Computed values

PBEsol run on monoclinic Nb4AsP3 (C2, monoclinic), +4.5% shear strain between [001] and [010] finished: theoretical band gap = 0.00 eV
PBEsol run on orthorhombic ScPb2NbO6 (Pmm2, orthorhombic) finished: theoretical band gap = 2.32 eV; vs experimental value: ScPb2NbO6 (alloy, Pm-3m): band gap = 3.2 eV (optical absorption edge)
PBE run on orthorhombic V2TaNbO8 (C222, orthorhombic), -3% biaxial strain in the (001) plane (remark: doubtful) finished: density of states within about 0.4 eV of the Fermi level = 0.493 states/eV per atom, spin polarisation near the Fermi level = 88.92 %
r²SCAN run on trigonal sulphur (S) (P3_221, trigonal) (remark: doubtful: it relaxed to a cell whose proportions differ from the given one's by over 8%) finished: lowest optical phonon at the zone centre (negative if imaginary) = 93.58 cm⁻¹
WC run on monoclinic HZO (HfZrO4) (Pc, monoclinic), -2.4% biaxial strain in the (001) plane finished: theoretical smallest direct gap = 4.124 eV
rigid-ion Morse (force field) run on orthorhombic TiSi2O6 (C222, orthorhombic), +2.4% biaxial strain in the (100) plane, other dimensions held finished: energy relative to the unstrained cell = 14.27 meV/atom, mean in-plane stress, positive in tension = 5.903 GPa
PBEsol run on cubic Li2HgSn (F-43m, cubic) finished: bulk modulus = 44 GPa
PBE run on tetragonal La4PbSb2 (I-42d, tetragonal), +2.4% biaxial strain in the (001) plane finished: strain normal to the (001) plane = -1.569 %
mBJ run on tetragonal InGaP2 (P-4m2, tetragonal), on the lattice of InGaAs2 finished: theoretical band gap = 1.01 eV; vs experimental value: unstrained InGaP2 (alloy, F-43m): band gap = 1.9 eV (295 K)
PBEsol run on monoclinic Y3Sc2InN6 (P2/m, monoclinic) (remark: without LO-TO splitting) finished: highest zone-center phonon = 617 cm⁻¹
HSE06 run on orthorhombic BFN (Ba2FeNbO6) (Amm2, orthorhombic), spins alternating (001) planes finished: magnetic moment = 0.00 μB per atom
GW (G₀W₀@LDA) run on rhombohedral BaTiO3 (R3m) finished: theoretical smallest direct gap = 4.790 eV; vs experimental value: BaTiO3 (P4mm): smallest direct gap = 3.05 eV (298 K, optical absorption)
r2SCAN+SOC run on kappa-Ga2O3 (Pna21) finished: theoretical band gap = 3.16 eV; vs experimental value: band gap = 4.9 eV (κ)
PBE run on tetragonal ruthenium oxide (RuO2) (P4_2/mnm, tetragonal), at 1.5 GPa finished: resistivity times mean free path, ρλ (along c) = 11.54 10⁻¹⁶ Ω m²
PBE run on rhombohedral TaNb2MoC3 (R3m, rhombohedral) finished: formation energy = -0.55 eV per atom
GLLB-SC run on WMoS2Se2 (P3m1), at 1 GPa finished: electron effective mass = 0.55 electron masses
PBE run on HfTi3O8 (C2/m), +2.4% shear strain between [001] and [010] finished: hole mass (harmonic mean over directions) = 2.908 m_e, energy relative to the unstrained cell = 2.239 meV/atom, shear stress = 2.674 GPa
PBEsol run on monoclinic HfGeSi4N8 (Pm, monoclinic), -1.2% biaxial strain in the (001) plane finished: lattice constant a = 7.709 Å, lattice constant b = 2.979 Å, lattice constant c = 7.836 Å, density = 4.902 g/cm³, mean distance to the nearest neighbour = 1.756 Å, shortest distance from Hf to its first shell of neighbours = 1.944 Å
optB86b-vdW run on monoclinic HfMo2N3 (C2/m, monoclinic) (remark: doubtful: it includes the strain energy of another functional's geometry) finished: formation energy = -0.95 eV per atom
r2SCAN+D3(BJ)-ATM run on triclinic vanadia (V2O5) (P-1, triclinic) finished: bulk modulus = 63 GPa; vs experimental value: V2O5 (Pmmn): bulk modulus = 50 GPa
EAM (force field) run on orthorhombic Fe3Co2Ni7 (Pmm2, orthorhombic), +3.6% biaxial strain in the (001) plane finished: energy relative to the unstrained cell = 8.242 meV/atom, mean in-plane stress, positive in tension = 2.405 GPa
WC run on PtTe2 (P-3m1) finished: density of states within about 0.2 eV of the Fermi level = 0.421 states/eV per atom
rev-vdW-DF2 run on monoclinic Bi5SbAs6 (Cm, monoclinic) finished: density of states within about 0.4 eV of the Fermi level = 0.218 states/eV per atom
PBE run on tetragonal germanium oxide (GeO2) (I-4m2, tetragonal), +1% biaxial strain in the (100) plane finished: energy relative to the unstrained cell = 0.342 meV/atom, mean in-plane stress, positive in tension = 0.443 GPa
LDA run on CuAu-ordered Ga2SbAs (P-4m2) finished: formation energy = -0.20 eV per atom
PBEsol run on orthorhombic MnFeCoNi (Pmm2, orthorhombic) finished: volume = 10.6 Å³ per atom
PBEsol run on monoclinic Co2NiSn2S2 (C2/m, monoclinic) finished: lattice constant a = 9.163 Å, lattice constant b = 5.324 Å, lattice constant c = 5.335 Å, density = 7.470 g/cm³, mean distance to the nearest neighbour = 2.291 Å, β of the conventional cell = 125.2 °
PBE run on tetragonal ruthenium monosilicide (RuSi) (P4/nmm, tetragonal) finished: formation energy = -0.47 eV per atom; vs experimental value: RuSi (phase not stated): formation enthalpy = -84.098 kJ/mol
PBEsol run on rutile (titania), +3% uniaxial strain along [001], other dimensions held finished: mean distance to the nearest neighbour = 1.973 Å, shortest distance from Ti to its first shell of neighbours = 1.973 Å, longest distance from Ti to its first shell of neighbours = 1.984 Å
PBEsol run on orthorhombic Sr2ZrSnO6 (Pmm2, orthorhombic) finished: volume = 13.8 Å³ per atom
SevenNet-0 (machine-learned potential) run on LiBiO3 (R-3c) finished: lowest optical phonon at the zone centre (negative if imaginary) = -166.3 cm⁻¹
PBE run on orthorhombic HoCo6Ga6 (Immm, orthorhombic) finished: lattice constant a = 5.045 Å, lattice constant b = 8.169 Å, lattice constant c = 8.619 Å